Simulation summary

compound; space group; system; functional; remark; result; measured
HfWN₂; P6̄m2; -; DFT (r2SCAN); -; "unit-cell edge length a 2.941 Å; unit-cell edge length c 5.788 Å; density ρ 14.95 g/cm^3; mean nearest-neighbour distance 2.184 Å; smallest first-neighbour distance of nitrogen 2.133 Å; maximum distance from N to its first-shell neighbors 2.582 Å"; -
Nb4RuAlC2; P-3m1; -; DFT (r2SCAN); -; "unit-cell edge length a 3.087 Å; unit-cell edge length c 27.48 Å; density ρ 7.671 g/cm^3; mean nearest-neighbour distance 2.337 Å; smallest first-neighbour distance of carbon 2.179 Å; maximum distance from C to its first-shell neighbors 2.184 Å"; -
SiO₂ (silica); Ima2; +0.8% biaxial strain parallel to (001); DFT (PBEsol); doubtful; "unit-cell edge length a 9.901 Å; lattice constant b 8.713 Å; unit-cell edge length c 5.152 Å"; -
beta-HGaO₂; Pmn2₁; -1% biaxial strain parallel to (001); DFT (r2SCAN); -; "unit-cell edge length a 2.928 Å; lattice constant b 4.303 Å; unit-cell edge length c 4.936 Å; density ρ 5.486 g/cm^3; mean nearest-neighbour distance 1.374 Å; smallest first-neighbour distance of gallium 1.926 Å"; unstrained HGaO2 (orthorhombic, Pnma): density = 5.23 g/cm³ (298 K)
half-Heusler HfPdSn; -; -; DFT-LDA; -; "unit-cell edge length a 6.239 Å; density ρ 11.04 g/cm^3; mean nearest-neighbour distance 2.701 Å"; a = 6.299 Å (diffraction)
IrCu₂Al₃; Fmm2; under an applied pressure of 3 GPa; DFT (r2SCAN); -; "unit-cell edge length a 4.585 Å; lattice constant b 8.256 Å; unit-cell edge length c 8.521 Å; density ρ 8.242 g/cm^3; mean nearest-neighbour distance 2.404 Å; smallest first-neighbour distance of copper 2.292 Å"; -
Co₄NiSi₁₀; I4/mmm; -2% biaxial strain parallel to (110); DFT (PBEsol); -; "unit-cell edge length a 3.773 Å; unit-cell edge length c 26.09 Å; density ρ 5.148 g/cm^3; mean nearest-neighbour distance 2.283 Å; smallest first-neighbour distance of cobalt 2.269 Å; maximum distance from Co to its first-shell neighbors 2.307 Å"; -
CdAuP₃; C2/m; -1% biaxial strain parallel to (010); DFT (PBEsol); -; "unit-cell edge length a 6.209 Å; lattice constant b 14.87 Å; unit-cell edge length c 4.799 Å; density ρ 6.836 g/cm^3; mean nearest-neighbour distance 2.318 Å; smallest first-neighbour distance of phosphorus 2.199 Å"; -
Sr₂ScNbO₆; P4/mmm; -; DFT (PBEsol); -; "unit-cell edge length a 4.031 Å; unit-cell edge length c 8.109 Å; density ρ 5.155 g/cm^3; mean nearest-neighbour distance 2.127 Å"; -
MgCdZn₂O₄; P3m1; -; DFT (PBE); -; "unit-cell edge length a 3.363 Å; unit-cell edge length c 10.96 Å; density ρ 5.126 g/cm^3; mean nearest-neighbour distance 2.017 Å"; -
CdZn₂HgSe₂Te₂; Cmm2; -; DFT (r2SCAN); -; "unit-cell edge length a 8.587 Å; lattice constant b 8.689 Å; unit-cell edge length c 6.166 Å; density ρ 6.186 g/cm^3; mean nearest-neighbour distance 2.585 Å; smallest first-neighbour distance of cadmium 2.658 Å"; -
Li2Ti7V2O19; C2/m; -; PBE+U; -; "unit-cell edge length a 12.28 Å; lattice constant b 3.814 Å; unit-cell edge length c 15.73 Å; conventional-cell β 104.4 deg"; -
ordered In₀.₅Ga₀.₅N; Cm; -; DFT (PBEsol); -; "unit-cell edge length a 12.37 Å; lattice constant b 3.344 Å; unit-cell edge length c 8.011 Å; density ρ 6.619 g/cm^3; mean nearest-neighbour distance 2.010 Å; conventional-cell β 105.1 deg"; -
CsKMoF₆; F4̄3m; -; DFT-LDA; -; "unit-cell edge length a 8.462 Å; density ρ 4.187 g/cm^3; mean nearest-neighbour distance 2.178 Å; smallest first-neighbour distance of fluorine 1.944 Å; maximum distance from F to its first-shell neighbors 1.944 Å"; -
Zr₅TiN₆; C2/m; -; DFT (PBEsol); -; "unit-cell edge length a 10.07 Å; lattice constant b 4.513 Å; unit-cell edge length c 6.373 Å; density ρ 7.108 g/cm^3; mean nearest-neighbour distance 2.224 Å; conventional-cell β 108.4 deg"; -
La2MnScO6; P4/mmm; at 3 GPa; DFT (PBEsol); -; "unit-cell edge length a 3.942 Å; unit-cell edge length c 7.717 Å; density ρ 6.561 g/cm^3; mean nearest-neighbour distance 2.079 Å; avg. NN distance at the Mn site (6 neighbors) 1.927 Å"; -
Mg₅ZnO₆; P31m; under an applied pressure of 20 GPa; DFT (PBEsol); -; "unit-cell edge length a 5.808 Å; unit-cell edge length c 4.065 Å; density ρ 3.956 g/cm^3; mean nearest-neighbour distance 1.932 Å; smallest first-neighbour distance of zinc 1.958 Å; maximum distance from Zn to its first-shell neighbors 2.032 Å"; -
ordered Sn₀.₅Si₀.₅O₂; I4̄; -; DFT (PBE); -; "unit-cell edge length a 5.324 Å; unit-cell edge length c 7.840 Å; density ρ 3.150 g/cm^3; mean nearest-neighbour distance 1.694 Å"; -
Na₂NiO₂; Immm; -; DFT (PBEsol); -; "unit-cell edge length a 2.831 Å; lattice constant b 4.562 Å; unit-cell edge length c 9.401 Å; density ρ 3.738 g/cm^3; mean nearest-neighbour distance 2.048 Å; smallest first-neighbour distance of nickel 1.873 Å"; -
ordered InSb₀.₂₅As₀.₇₅; P3m1; -1.6% biaxial strain parallel to (0001); DFT (PBEsol); -; "unit-cell edge length a 4.304 Å; unit-cell edge length c 14.53 Å; density ρ 5.742 g/cm^3; mean nearest-neighbour distance 2.647 Å; smallest first-neighbour distance of antimony 2.736 Å; maximum distance from Sb to its first-shell neighbors 2.816 Å"; -
HfZrSiGeO8; I-4m2; +3% uniaxial strain along [110]; DFT (PBE); -; "unit-cell edge length a 6.748 Å; unit-cell edge length c 6.136 Å; density ρ 5.930 g/cm^3; mean nearest-neighbour distance 1.779 Å; smallest first-neighbour distance of oxygen 1.651 Å; maximum distance from O to its first-shell neighbors 1.756 Å"; -
Ba₂TiSnO₆; Fm3̄m; -; DFT (PBE); -; "unit-cell edge length a 8.219 Å; density ρ 6.427 g/cm^3; mean nearest-neighbour distance 2.193 Å"; -
Ti₂Sn; P6₃/mmc; -; DFT (PBEsol); -; "unit-cell edge length a 4.692 Å; unit-cell edge length c 5.568 Å; density ρ 6.708 g/cm^3; mean nearest-neighbour distance 2.734 Å"; a = 4.65 Å (hP6)
trigonal Te; P3121; -; PBE+D3(BJ); -; "unit-cell edge length a 4.305 Å; unit-cell edge length c 5.961 Å; density ρ 6.643 g/cm^3; mean nearest-neighbour distance 2.931 Å; smallest first-neighbour distance of tellurium 2.931 Å; maximum distance from Te to its first-shell neighbors 2.931 Å"; a = 4.45, c = 5.91 Å (298 K), density = 6.24 g/cm³ (hexagonal (trigonal symmetry), 298 K)